DFT (r2SCAN) predicts that tetragonal BaPd$_{2}$In$_{2}$ in I4/mmm has a calculated band gap of 0.00 eV. hybrid DFT (HSE06) predicts that LaPI in C2/m has a calculated band gap of 1.60 eV. DFT (r2SCAN) predicts that monoclinic FeCo$_{3}$ in P2$_{1}$/m has a calculated band gap of 0.00 eV. r2SCAN+rVV10 gives monoclinic Na$_{2}$PbPaCl$_{8}$ in P2/m a calculated band gap of 1.30 eV. hybrid DFT (HSE06) predicts that monoclinic Rb$_{2}$TaBr$_{4}$F$_{2}$ in C2/m has a calculated band gap of 2.55 eV. hybrid DFT (HSE06) predicts that M-SbOF has a calculated band gap of 4.37 eV. DFT (r2SCAN) gives tetragonal Sr$_{2}$NpO$_{2}$N$_{2}$ in I4/mmm a calculated band gap of 1.33 eV. hybrid DFT (HSE06) gives orthorhombic LaBi$_{2}$IO$_{8}$ in Cmmm a calculated band gap of 2.12 eV. hybrid DFT (HSE06) gives triclinic AuSO$_{4}$ in P$\bar{1}$ a calculated band gap of 1.20 eV. DFT (r2SCAN) gives orthorhombic Zr$_{3}$ZnC in Cmcm a calculated band gap of 0.00 eV. DFT (r2SCAN) gives orthorhombic Ba$_{2}$Pd$_{5}$Ge$_{4}$ in Fmmm a calculated band gap of 0.00 eV. hybrid DFT (HSE06) gives rhombohedral La$_{2}$TeI$_{2}$ in R$\bar{3}$m a calculated band gap of 0.00 eV. DFT (r2SCAN) predicts that monoclinic Na$_{3}$PaU$_{2}$N$_{6}$ in C2/m has a calculated band gap of 1.10 eV. DFT (r2SCAN) gives tetragonal LaIrAuGe$_{2}$ in P4/nmm a calculated band gap of 0.00 eV. GW (G₀W₀@r2SCAN) gives rhombohedral K$_{2}$BaCr$_{2}$O$_{8}$ in R$\bar{3}$m a calculated band gap of 5.58 eV. hybrid DFT (HSE06) predicts that trigonal CaYbHg$_{2}$Sn$_{2}$ in P3m1 has a calculated band gap of 0.00 eV. GW (G₀W₀@r2SCAN) gives luzonite-type InGa$_{3}$As$_{4}$ a calculated band gap of 1.04 eV. In experiments on In0.25Ga0.75As (alloy, F-43m), the band gap is 1.18 eV (film, strained on GaAs, optical measurement). DFT (r2SCAN) predicts that orthorhombic RbPaWO$_{6}$ in Imma has a calculated band gap of 2.36 eV. DFT (r2SCAN) predicts that hexagonal CaPdSb in P$\bar{6}$m2 has a calculated band gap of 0.00 eV. DFT (r2SCAN) gives Ti3Ta3Si4 in Amm2 a calculated band gap of 0.00 eV. GW (G₀W₀@r2SCAN) gives InWO4 in Cmmm a calculated band gap of 1.62 eV. hybrid DFT (HSE06) predicts that HfAu4 in Pnma has a calculated band gap of 0.00 eV. hybrid DFT (HSE06) gives tetragonal Li$_{2}$HfZrO$_{2}$N$_{2}$ in P4/mmm a calculated band gap of 0.66 eV. DFT (r2SCAN) predicts that La4RuRh in C2/c has a calculated band gap of 0.00 eV. hybrid DFT (HSE06) gives CsMo3Br3Cl4 in P-31c a calculated band gap of 3.86 eV. hybrid DFT (HSE06) gives hexagonal K$_{3}$Al$_{2}$H$_{9}$ in P6$_{3}$/mmc a calculated band gap of 4.13 eV. hybrid DFT (HSE06) predicts that monoclinic ordered Rb0.5K0.5SbS2 in #5 has a calculated band gap of 2.33 eV. hybrid DFT (HSE06) gives Li6PS5I in Cc a calculated band gap of 3.42 eV. Measurements on Li6PS5I (F-43m) find a band gap of 3.91 eV (powder, UV-vis diffuse reflectance). hybrid DFT (HSE06) predicts that PbY2Br2 in R-3m has a calculated band gap of 0.30 eV. DFT (r2SCAN) predicts that tetragonal NiZnSn in P4/nmm has a calculated band gap of 0.00 eV. hybrid DFT (HSE06) predicts that triclinic Ba$_{11}$Ta$_{6}$S$_{26}$ in P1 has a calculated band gap of 1.40 eV. hybrid DFT (HSE06) gives tetragonal Rb$_{2}$KMnF$_{6}$ in I4/m a calculated band gap of 3.70 eV.